Calculated properties

We ran PBE+D3 on a (100)-cut slab of ordered Ga$_{0.5}$Al$_{0.5}$N (~10 Å slab cut parallel to {11-20} of the hexagonal parent structure, with Sb occupying the outermost Al sites) and found that its valence band maximum below the vacuum level is 5.1 eV. When the titanium tungsten oxide TiWO$_{5}$ (Pmn2$_{1}$) is calculated with r²SCAN, the m$_{e}$* is 0.84 mₑ. When a platinum atom occupying an iron lattice site ($\mathrm{Pt_{Fe}}$) in potassium iron arsenide KFe$_{2}$As$_{2}$ (I4/mmm) (1 in every 10 substituted) is calculated with r²SCAN (remark: doubtful), the D(E) averaged from about 0.4 eV below to about 0.4 eV above E$_{F}$ is 0.425 states/eV per atom, the DOS spin polarization near E$_{F}$ is -0.77 %, the total magnetic moment per cell is 1.722 μB and the maximum spin magnetic moment on a single atom is 2.371 μB. When Mg0.25Zn0.75O (alloy, wurtzite, P63mc) is measured, the band gap is 3.8 eV (film, 300 K, optical absorption). We ran WC on a nitrogen atom occupying an oxygen lattice site ($\mathrm{N_{O}}$) (site 4 of 8) in ordered Mg$_{0.25}$Zn$_{0.75}$O (Pm) (with 12.5% nitrogen) and found that its calculated max. energy gap near E$_{F}$ is 0.885 eV and its calculated HOMO-LUMO gap is 0.000 eV. When In5NP3As (Imm2) is calculated with PET-OMat-S (machine-learned potential), the bulk modulus B$_{0}$ is 63 GPa. When YInGeSiO7 (P1) is calculated with SevenNet-0 (machine-learned potential), the formation energy is -2.5 eV/atom. When a neutral vacancy on the indium sublattice ($\mathrm{V_{In}}$) (site 5 of 6) in In$_{6}$As$_{5}$Sb (Pm) (24 atoms per supercell, pure elements as reference) is calculated with PBE (remark: doubtful), the formation energy E$_{f}$ is 3.1 eV. When the (001) surface of MnP-type NiSi (Pnma) (13.7 Å film) is calculated with PBE (remark: doubtful: it includes the strain energy of another functional's geometry), the surface energy is 1.9 J m⁻². We ran revPBE on Ge substituting for As (site 2 of 3) in a sheet of Si2AsP (16.7% Ge) and found that its calculated max. energy gap near E$_{F}$ is 1.332 eV and its calculated HOMO-LUMO gap is 0.000 eV. When the ruthenium cobalt nickel silicide RuCo$_{2}$NiSi$_{8}$ (Cmmm) is calculated with optB88-vdW (remark: doubtful: it includes the strain energy of another functional's geometry), the formation energy is -0.3 eV/atom. When the (1 1 0) surface plane of Ta-Ru-Al compound TaRu$_{2}$Al (P4/mmm) (8.7 Å thick) is calculated with PBEsol, the D(E) averaged from about 0.2 eV below to about 0.2 eV above E$_{F}$ is 0.589 states/eV per atom. In the lab, undoped Sr2ZnMoO6 (I4/m) shows a band gap of 2.7 eV (powder, diffuse reflectance). When a tungsten atom occupying a molybdenum lattice site ($\mathrm{W_{Mo}}$) in strontium zinc molybdenum oxide Sr$_{2}$ZnMoO$_{6}$ (I4/m) (1 in every 4 substituted) is calculated with HSE06+D3(BJ), the calculated max. energy gap near E$_{F}$ is 3.750 eV and the calculated HOMO-LUMO gap is 3.750 eV. When a neutral Ge interstitial in HfGeTe4 (Cmc21) (36-atom cell, from the pure elements) is calculated with PBE (remark: doubtful: it includes the strain energy of another functional's geometry), the formation energy E$_{f}$ is 2.5 eV. Experimentally, TiO2 (P42/mnm) has an ionisation energy of 7.57 eV (single crystal, (001) face, UPS work function plus XPS valence-band edge). We ran PBEsol on rutile TiO$_{2}$ (1 0 0) (13.8 Å thick) and found that its valence band maximum below the vacuum level is 7.6 eV. We ran HSE06@PBE on a (001)-cut slab of strontium palladium oxide Sr$_{2}$PdO$_{3}$ (approximately 13 Å thick, with Ba on the outermost Sr sites) and found that its calculated band-gap energy is 1.9 eV. When a neutral vacancy on the oxygen sublattice ($\mathrm{v_{O}}$) (3-fold site) in magnesium vanadium oxide MgV$_{2}$O$_{6}$ (C2/m) (27-atom simulation cell) is calculated with PBEsol+U, the total magnetic moment per cell is 2 μB and the maximum spin magnetic moment on a single atom is 1.062 μB. When a carbon atom occupying a nitrogen lattice site ($\mathrm{C_{N}}$) (next to 2 Sc and 4 Y) in scandium yttrium aluminum nitride Sc$_{2}$Y$_{3}$AlN$_{6}$ (P2/m) (1 in every 12 substituted) is calculated with PBE (remark: doubtful), the total magnetic moment per cell is 0.401 μB and the maximum spin magnetic moment on a single atom is 0.106 μB. When the (0 1 0) surface plane of Au-Cu-Sn compound AuCuSn$_{2}$ (Imm2) (10.5 Å thick) is calculated with r²SCAN, the D(E) averaged from about 0.2 eV below to about 0.2 eV above E$_{F}$ is 0.481 states/eV per atom. We ran SevenNet-0 (machine-learned potential) on Ba3CaTi4O12 (Im-3m) and found that its Voigt–Reuss–Hill shear modulus is 92.64 GPa, its Hill Young's modulus E$_{H}$ is 233.7 GPa and its frequency of the highest optical mode at Γ in the computed cell is 709.2 cm^-1. When the (0 0 1) surface plane of Ni-Au compound NiAu (C2/m) (17.1 Å thick) is calculated with vdW-DF-C09 (remark: doubtful: it includes the strain energy of another functional's geometry), the surface energy is 2.1 J m⁻². When the (0 0 1) surface plane of Ni-In-Bi compound Ni$_{3}$In$_{2}$Bi$_{2}$ (C2/m) (15.4 Å thick) is calculated with PET-OMat-S (machine-learned potential), the surface energy is 0.7 J m⁻². When NaFeO2 (β, Pna21) is measured, the ordered moment is 4.2 μB (for Fe, 290 K). We ran LDA on α-NaFeO2 (R-3m) (remark: not the ground state) and found that its D(E) averaged from about 0.4 eV below to about 0.4 eV above E$_{F}$ is 0.394 states/eV per atom, its DOS spin polarization near E$_{F}$ is -2.11 % and its maximum spin magnetic moment on a single atom is 4.118 μB. We ran r²SCAN on the magnesium zinc tin oxide Mg$_{3}$ZnSn$_{2}$O$_{8}$ (Pm) and found that its m$_{e}$* is 0.29 mₑ. When a (001) film of WGeSi (about 12 Å thick ({110} on the underlying tetragonal axes), with Ta for the outermost Ge) is calculated with PBE, the work function is 4.3 eV. Experimentally, bulk GaAs (F-43m) has a band gap of 1.43 eV (bulk). We ran HSE06@PBE on zinc blende GaAs (1 1 0) (F-43m) (14.2 Å thick) and found that its calculated minimum direct energy gap is 1.310 eV. We ran PBEsol on SnCaZn$_{2}$Hf$_{4}$O$_{12}$ (Immm) and found that its atomic volume is 12 Å^3/atom. We ran PBEsol on the indium aluminum oxide InAlO$_{3}$ (R32) (remark: doubtful) and found that its hole conductivity effective mass (directional harmonic mean) is 1.775 mₑ. When ordered In$_{0.5}$Ga$_{0.5}$N (P-4m2) ((001) biaxial strain ε$_{∥}$ = -0.5%, ordered-cell indexing) is calculated with PBEsol, the lattice constant a is 3.320 Å and the c lattice constant is 4.811 Å. We ran rev-vdW-DF2 on Sb substituting for Te (next to 3 Ta) in TaWTe4 (P-6m2) (6.25% Sb) and found that its lattice constant a is 3.591 Å and its relative change in volume per atom is -0.781 %. We ran r²SCAN on In substituting for Zn in Zn4TeSe3 (P-43m) (1 in 16) (remark: doubtful) and found that its total magnetic moment per cell is 0.926 μB. Experiment gives SrF2 (Fm-3m) an ionisation energy of 10.96 eV (printed as work function, Fermi energy plus half the gap). When the (001) surface of SrF2 (Pnma) (3.7 Å film) is calculated with PBEsol, the valence band maximum below the vacuum level is 8.6 eV. When a germanium atom occupying an antimony lattice site ($\mathrm{Ge_{Sb}}$) in BiSbSeTe$_{2}$ (R3m) (1 in every 7 substituted) is calculated with PBE (remark: doubtful: it includes the strain energy of another functional's geometry), the substitution energy is 0.5 eV.